First-principles data

SevenNet-0 (machine-learned potential) gives rhombohedral Nb2V3Mo2 (R-3m) an atomic volume of 15.6 Å^3/atom. MACE-MPA-0 (machine-learned potential) predicts that monoclinic Cu2CdGeSTe3 (Cm) has an atomic volume of 27.3 Å^3/atom. EAM (force field) gives orthorhombic CoNi4Ag3 (Cmmm) an atomic volume of 13.7 Å^3/atom. HSE predicts that monoclinic LiCdInSe3 (Cm) has an atomic volume of 27.2 Å^3/atom. PET-MAD-S 1.6 (machine-learned potential) predicts that tetragonal ordered CaSe0.8Te0.2 (I4/m) has an atomic volume of 27.5 Å^3/atom. SevenNet-0 (machine-learned potential) gives VPd3 (Pm-3m) an atomic volume of 14.9 Å^3/atom. In the lab, VPd3 (I4/mmm) shows a volume of 14.34 Å³/atom (diffraction). PET-OMAD-S (machine-learned potential) predicts that YRh2Sn (P63/mmc) has an atomic volume of 18.9 Å^3/atom. PET-OMat-S (machine-learned potential) predicts that orthorhombic Fe3PtB4 (Imm2) has an atomic volume of 8.8 Å^3/atom. r²SCAN predicts that BeFeSi (I4mm) has an atomic volume of 9.5 Å^3/atom. r²SCAN+D3(BJ) predicts that monoclinic Hf3TiS2Se4Te2 (Cm) has an atomic volume of 25.4 Å^3/atom. SevenNet-0 (machine-learned potential) predicts that rhombohedral LaTlSSe (R3m) has an atomic volume of 31.2 Å^3/atom. r²SCAN+D3(BJ)-ATM predicts that orthorhombic ScZnSn (Pnma) has an atomic volume of 19.9 Å^3/atom.